First-principles data

With r2SCAN+rVV10, we obtain for AgCu$_2$SbS$_4$ (I$\bar{4}$2m) a bulk modulus of 73 GPa.

With r²SCAN, we obtain for Y$_2$MgO$_4$ (Fd$\bar{3}$m) a bulk modulus of 125 GPa.

Calculations on TiVN$_2$ (Pmmn) with r²SCAN yield a bulk modulus of 274 GPa.

With r2SCAN+rVV10, we obtain for BiSbS3 (R3m) a bulk modulus of 36 GPa.

Calculations on HfMoMn$_4$Al$_2$ (P4/mmm) with r²SCAN yield a bulk modulus of 98 GPa.

With r²SCAN, we obtain for TiWN$_2$ (P4/mmm) a bulk modulus of 342 GPa.

Calculations on BiPtRhIrO$_6$ (Cccm) with r²SCAN yield a bulk modulus of 221 GPa.

In the lab, Mg2SiO4 (Fd-3m) shows a bulk modulus of 184 GPa (single crystal, single-crystal X-ray compression). Calculations on ringwoodite (magnesium orthosilicate) with r²SCAN yield a bulk modulus of 192 GPa.

With r2SCAN+U, we obtain for LaCuO$_3$ (C2/m) a bulk modulus of 121 GPa.

With r²SCAN, we obtain for W$_2$MnB$_4$ (Immm) a bulk modulus of 280 GPa.

With r2SCAN+rVV10, we obtain for NaMgAlIrO$_6$ (R3) a bulk modulus of 148 GPa.

Calculations on LuScCr$_4$Si$_4$ (P2$_1$/m) with r²SCAN yield a bulk modulus of 101 GPa.

Calculations on Ni$_2$Pt$_3$ (P$\bar{1}$) with r²SCAN yield a bulk modulus of 226 GPa.

Calculations on Mn$_2$TiO$_6$ (Pnc2) with r2SCAN+U yield a bulk modulus of 230 GPa.

With r2SCAN+rVV10, we obtain for ordered Cr$_2$Se$_{0.5}$S$_{2.5}$ (P1) a bulk modulus of 75 GPa.

Calculations on Li$_3$Ga$_3$Ge$_2$Si (P$\bar{4}$m2) with r²SCAN yield a bulk modulus of 61 GPa.

With r²SCAN, we obtain for BaCaB$_4$C$_4$ (P4/mbm) a bulk modulus of 134 GPa.

Calculations on YMn3Ga2 (P6/mmm) with r²SCAN yield a bulk modulus of 79 GPa.

Calculations on Ag$_2$Th$_2$N$_2$TeSe (P4mm) with r²SCAN yield a bulk modulus of 79 GPa.

With r²SCAN, we obtain for Fe$_6$Al$_9$Ge (P4mm) a bulk modulus of 123 GPa.

With r²SCAN, we obtain for Mg2ZrB4O10 (Pc) a bulk modulus of 189 GPa.

With r²SCAN, we obtain for VNi6Al (Fm-3m) a bulk modulus of 222 GPa.

Calculations on Cr$_5$B$_3$ (I4/mcm) with r²SCAN yield a bulk modulus of 311 GPa.

With r2SCAN+rVV10, we obtain for Al$_7$Te$_{10}$ (R32) a bulk modulus of 24 GPa.